Within HSE, cubic Ba2SrSeO6 [Fm-3m, cubic] is found to have a calculated least direct gap of 4.57 eV and a calculated band gap with spin-orbit coupling of 4.57 eV.
monoclinic lithium aluminum fluoride (LiAlF4) [P21/c, monoclinic] was studied in HSE, where its calculated least direct gap equals 10.28 eV.
Within HSE, hexagonal lanthanum gold oxide (LaAuO2) [P63/mmc, hexagonal] is found to have a calculated least direct gap of 3.87 eV, a calculated band gap with spin-orbit coupling of 3.49 eV, a density of 7.90 g/cm³ and an energy above competing phases of 25 meV/atom.
Within HSE, spinel CdSc2Se4 is found to have a calculated least direct gap of 1.37 eV and a calculated band gap with spin-orbit coupling of 1.22 eV.
Within r²SCAN, cubic platinum indium gallium oxide (PtIn6Ga2O8) [Fm-3m, cubic] is found to have a calculated least direct gap of 1.00 eV.
Within HSE, orthorhombic (SF3)(BF4) [Pnma, orthorhombic] is found to have a calculated least direct gap of 7.60 eV.
chalcopyrite CuBS2 was studied in HSE, where its calculated least direct gap equals 2.74 eV and its density equals 4.06 g/cm³. In experiments on CuBS2 (I-42d), the band gap is 3.61 eV (powder, UV-Vis diffuse reflectance).
Within HSE, Ca3Al3GeTaO12 [Ia-3] is found to have a calculated least direct gap of 6.01 eV, a density of 4.70 g/cm³ and an energy above competing phases of 8 meV/atom.
Within r²SCANh, trigonal calcium aluminum germanide (CaAl2Ge2) [P-3m1, trigonal] is found to have a calculated least direct gap of 0.95 eV, a calculated band gap with spin-orbit coupling of 0.00 eV, a density of 3.70 g/cm³ and an energy above competing phases of -130 meV/atom.
Within HSE, LiInSnO4 [P4122] is found to have a calculated least direct gap of 3.40 eV and a calculated band gap with spin-orbit coupling of 3.25 eV.
tetragonal AgGa2AsSe2 [I-4m2, tetragonal] was studied in r²SCANh, where its calculated least direct gap equals 0.92 eV, its calculated band gap with spin-orbit coupling equals 0.84 eV, its density equals 5.51 g/cm³ and its energy above competing phases equals 24 meV/atom.
orthorhombic GaAs3O6 [Cmc21, orthorhombic] was studied in r²SCAN+U, where its calculated least direct gap equals 3.80 eV and its calculated band gap with spin-orbit coupling equals 3.56 eV.